Simulation summary

We ran r2SCAN on the (10-10) surface of Pt5Al (space group P-62m) (16.6 Å film) and found that its density of states within about 0.2 eV of the Fermi level is 0.975 states/eV per atom. We ran LDA on Zr$_{3}$Cu$_{4}$Al$_{2}$ (110) (space group C2/m) (7.6-Å-thick slab) and found that its density of states within about 0.2 eV of the Fermi level is 1.022 states/eV per atom. When a (11$\bar{2}$0) slab of Ru$_{2}$Co$_{2}$NiAl$_{5}$ (about 8 Å thick, orientation given in the ordered crystal's axes, with silicon in place of the outermost aluminum) is calculated with PBEsol, the net moment is 0.0 μB per atom. When a neutral V$_{\mathrm{Hf}}$ center in ScHfPtPd (space group F$\bar{4}$3m) (32-atom simulation cell) is calculated with r2SCAN-L, the density of states within about 0.4 eV of the Fermi level is 0.649 states/eV per atom. We ran r2SCAN on ZrTiAs (space group I4/mmm) and found that its computed band gap is 0.0 eV. We ran r2SCAN on stannite CuZn$_{2}$InS$_{4}$ (100) (space group I$\bar{4}$2m) (13.6-Å-thick slab) and found that its surface energy is 1.1 J/m². When SrGaP (110) (space group Pnma) (7.7-Å-thick slab) is calculated with PBEsol+D3 (remark: doubtful: it includes the strain energy of another functional's geometry), the surface energy is 1.1 J/m². In experiments on PdSe2 (puckered pentagonal layered, Pbca), the band gap is 0.59 eV (few layers, film, 15 layers, 300 K, optical absorption). We ran HSEsol on a 2D slab of 1T-palladium diselenide (1-layer) and found that its computed band gap is 1.1 eV. We ran HISS on a neutral Se vacancy in a sheet of Ga2TeSe (32-atom cell) (remark: doubtful) and found that its electron affinity is 4.4 eV. When Sc$_{4}$ZrN$_{4}$ (100) (space group I4/m) (10.7-Å-thick slab) is calculated with r2SCAN, the surface energy is 2.0 J/m². When a 2D slab of TaMoSe$_{4}$ (space group Pm) (1-layer) is calculated with HSE12s, the work function is 5.7 eV. When a neutral Pt$_{\mathrm{Co}}$ center in CoPt$_{6}$Sn (space group P4/mmm) (32-atom simulation cell) is calculated with r2SCAN, the mean outward shift of the defect site's first shell of neighbours is 0.031 Å and the largest shift of a host atom is 0.054 Å. We ran PET-OMat-S (machine-learned potential) on the (010) facet of Sb$_{2}$Se$_{3}$ (antimony triselenide) (space group P2$_{1}$/m) (6.0-Å-thick slab) and found that its surface energy is 0.3 J/m². When a (110) slab of SrTiF$_{6}$ (strontium hexafluorotitanate) (~9 Å thick, indexed on the ordered crystal's axes) is calculated with HISS, the ionization potential is 10.5 eV. When a Zn$_{\mathrm{Al}}$ center (next to 8 Al and 4 Ta) in Ta$_{4}$Al$_{5}$ (space group I4/mmm) (1 of 15 replaced) is calculated with r2SCAN, the density of states within about 0.4 eV of the Fermi level is 0.366 states/eV per atom. We ran TASK on the (110) surface of chalcopyrite CuBSe2 (space group I-42d) (3.7 Å film) and found that its ionization potential is 5.6 eV. When a neutral C$_{\mathrm{i}}$ center in BaSbAs$_{2}$ (space group C2/m) (32-atom simulation cell) is calculated with HSE06, the density of states within about 0.4 eV of the Fermi level is 0.074 states/eV per atom. When Pt$_{3}$Pd$_{2}$ (110) (space group I4/mmm) (7.8-Å-thick slab) is calculated with HSE06 (remark: doubtful: it includes the strain energy of another functional's geometry), the surface energy is 1.8 J/m². We ran r2SCAN-L on a neutral W-on-Cr antisite in Ta4WCr (space group P4/mmm) (24-atom cell, from the pure elements) (remark: doubtful: it includes the strain energy of another functional's geometry) and found that its defect formation energy is -0.1 eV. We ran vdW-DF2 on VCuAu (space group Ama2) (remark: doubtful: it includes the strain energy of another functional's geometry) and found that its energy of mixing from VAu2 and VCu2 in the Cmcm structure is 33.38 meV/atom. We ran r2SCAN on Sc$_{2}$AsSb (110) (space group P4/mmm) (14.0-Å-thick slab) and found that its density of states within about 0.2 eV of the Fermi level is 0.076 states/eV per atom. When a neutral Rh vacancy (10-fold site) in CuRh2Sn2 (space group Pmma) (30-atom cell) is calculated with HISS, the density of states within about 0.4 eV of the Fermi level is 0.339 states/eV per atom. We ran r2SCAN on MgGa$_{2}$HfO$_{6}$ (space group R3) and found that its lattice constant a is 5.131 Å and its lattice constant c is 13.79 Å. When Tl$_{3}$In$_{2}$I$_{5}$ (110) (space group C2/m) (9.2-Å-thick slab) is calculated with HSE06, the computed smallest direct gap is 2.813 eV. We ran r2SCAN on PtCu$_{4}$Ga (10$\bar{1}$0) (space group P$\bar{3}$m1) (10.8-Å-thick slab) and found that its mean distance to the nearest neighbour is 2.475 Å, its distance between the film's outermost nuclei is 8.998 Å and its shortest distance between two atoms is 2.457 Å. We ran r2SCAN on a Mg$_{\mathrm{Ca}}$ center in BaCaAg$_{2}$Zn$_{2}$ (space group C2/m) (1 of 4 replaced) and found that its substitution energy is 0.4 eV. When the (110) surface of Ag6ZnSn2 (space group Immm) (5.7 Å film) is calculated with PET-OMat-S (machine-learned potential), the surface energy is 0.3 J/m². When a Sn$_{\mathrm{Se}}$ center (site 1 of 4) in TaSe$_{2}$ (tantalum diselenide) (space group P$\bar{6}$m2) (1 of 32 replaced) is calculated with BEEF-vdW (remark: doubtful: the cells may differ in a second way, such as a distortion that only some of them made, so their differences needn't come from the stated change), the substitution energy is 2.1 eV. We ran r2SCAN on AuCoS$_{2}$ (space group R$\bar{3}$m) and found that its computed smallest direct gap is 1.375 eV. When a Sc$_{\mathrm{Nb}}$ center (site 3 of 7) in Ti$_{3}$Nb$_{13}$ (space group Amm2) (1 of 26 replaced) is calculated with HISS (remark: doubtful: the cells may differ in a second way, such as a distortion that only some of them made, so their differences needn't come from the stated change), the density of states within about 0.4 eV of the Fermi level is 0.949 states/eV per atom. When a neutral H$_{\mathrm{i}}$ center in CsRbAuP (space group P2$_{1}$/m) (32-atom simulation cell) is calculated with r2SCAN+D4, the computed widest gap near the Fermi level is 0.881 eV and the computed gap between filled and empty levels is 0.000 eV. When LaY5As6 (space group C2/m) is calculated with SevenNet-0 (machine-learned potential), the volume is 26 Å³ per atom.